{"compound": "KInCr₂O₈", "space_group": "C2/m, #12", "method": "DFT (r2SCAN)", "heat of formation [eV/atom]": -1.93}
{"compound": "La3ZnGe3", "space_group": "Imm2", "method": "DFT (r2SCAN)", "atomic volume [Å³ per atom]": 25.5}
{"compound": "Ca₂Hf₇O₁₆", "space_group": "R3̄, #148", "method": "DFT (r2SCAN)", "atomic volume [Å³ per atom]": 12.2, "observed": "volume 12.21 Å³/atom (diffraction)"}
{"compound": "La2Pt2O7", "space_group": "Fd-3m", "system": "(110) surface", "method": "DFT (r2SCAN)", "remark": "may be polar", "specific surface energy [J m⁻²]": 1.43}